## KRbFBr (space group Pmmm)
DFT-PBEsol results
lattice parameter a: 3.796 Å
lattice parameter b: 4.930 Å
unit-cell parameter c: 5.674 Å
density ρ: 3.495 g/cm3
avg. NN distance rNN: 3.111 Å
smallest first-neighbour distance of potassium: 3.111 Å

## Li6CS (space group P-6m2), -1.5% biaxial strain in the (0001) plane
DFT-PBEsol results
remark: doubtful
lattice parameter a: 3.911 Å
unit-cell parameter c: 7.186 Å
avg. NN distance rNN: 2.154 Å
smallest first-neighbour distance of carbon: 2.083 Å
distance from C to its farthest first-shell neighbor: 2.491 Å

## Ca3Ag3P2As (space group P-6), -1% uniaxial strain along [1-100]
DFT-PBEsol results
lattice parameter a: 6.939 Å
unit-cell parameter c: 4.185 Å
density ρ: 5.491 g/cm3
avg. NN distance rNN: 2.723 Å
smallest first-neighbour distance of silver: 2.618 Å
distance from Ag to its farthest first-shell neighbor: 3.318 Å

## In2Al3As5 (space group C2)
DFT-PBEsol results
lattice parameter a: 13.03 Å
lattice parameter b: 5.840 Å
unit-cell parameter c: 9.215 Å
density ρ: 4.582 g/cm3
avg. NN distance rNN: 2.493 Å
conventional unit cell angle β: 134.9 °

## fcc Ir (space group Fm-3m)
DFT-r2SCAN results
lattice parameter a: 3.853 Å
density ρ: 22.31 g/cm3
avg. NN distance rNN: 2.725 Å
measured: a = 3.84 Å, density 22.5 g/cm³ (cubic)

## Ge3Si5 (space group P3m1)
DFT-PBEsol results
lattice parameter a: 3.883 Å
unit-cell parameter c: 12.83 Å
density ρ: 3.551 g/cm3
avg. NN distance rNN: 2.380 Å

## In (space group Pm-3m)
DFT-PBEsol results
lattice parameter a: 3.012 Å
density ρ: 6.977 g/cm3
avg. NN distance rNN: 3.012 Å
measured: In (I4/mmm): density 7.362 g/cm³ (293 K)

## CsCu2Cl3 (space group Cmcm), -0.8% biaxial strain in the (001) plane
DFT-r2SCAN results
lattice parameter a: 9.731 Å
lattice parameter b: 12.11 Å
unit-cell parameter c: 5.300 Å
density ρ: 3.896 g/cm3
avg. NN distance rNN: 2.507 Å
smallest first-neighbour distance of cesium: 3.494 Å
measured: CsCu2Cl3 (Cmcm): a = 9.49, b = 11.88, c = 5.61 Å (diffraction, on the paper's own axes)

## SrCaRu2O6 (space group I-42m)
DFT-PBE results
lattice parameter a: 5.489 Å
unit-cell parameter c: 7.990 Å
density ρ: 5.875 g/cm3
avg. NN distance rNN: 2.095 Å
smallest first-neighbour distance of calcium: 2.415 Å
distance from Ca to its farthest first-shell neighbor: 2.415 Å

## ScNbSi2 (space group Pmc2_1)
DFT-PBE results
lattice parameter a: 3.730 Å
lattice parameter b: 5.183 Å
unit-cell parameter c: 6.785 Å
density ρ: 4.912 g/cm3
avg. NN distance rNN: 2.546 Å
smallest first-neighbour distance of silicon: 2.427 Å

## Sn2Si4C5Ge (space group P3m1)
DFT-PBE results
lattice parameter a: 3.380 Å
unit-cell parameter c: 17.00 Å
density ρ: 4.762 g/cm3
avg. NN distance rNN: 1.988 Å
smallest first-neighbour distance of silicon: 1.884 Å
distance from Si to its farthest first-shell neighbor: 2.039 Å

## In5Ga3Se6S2 (space group P3m1), +1.6% uniaxial strain along [0001]
PBE+D3(BJ) results
lattice parameter a: 3.885 Å
unit-cell parameter c: 33.21 Å
density ρ: 5.056 g/cm3
avg. NN distance rNN: 2.556 Å
smallest first-neighbour distance of gallium: 2.456 Å
distance from Ga to its farthest first-shell neighbor: 2.629 Å

## luzonite-type InGa3As4
DFT-r2SCAN results
lattice parameter a: 5.779 Å
density ρ: 5.366 g/cm3
avg. NN distance rNN: 2.488 Å

## CaVSi2O7 (space group Cmcm)
PBE+U results
lattice parameter a: 5.345 Å
lattice parameter b: 14.39 Å
unit-cell parameter c: 7.048 Å

## GaAlAsSb (space group R3m)
DFT-PBE results
lattice parameter a: 4.223 Å
unit-cell parameter c: 20.76 Å
density ρ: 4.559 g/cm3
avg. NN distance rNN: 2.547 Å
smallest first-neighbour distance of aluminum: 2.550 Å
distance from Al to its farthest first-shell neighbor: 2.691 Å

## Sc3GaAlN5 (space group I4mm), -1.5% biaxial strain in the (001) plane
DFT-r2SCAN results
lattice parameter a: 3.065 Å
unit-cell parameter c: 22.08 Å
density ρ: 4.830 g/cm3
avg. NN distance rNN: 2.138 Å
smallest first-neighbour distance of aluminum: 2.093 Å
distance from Al to its farthest first-shell neighbor: 2.167 Å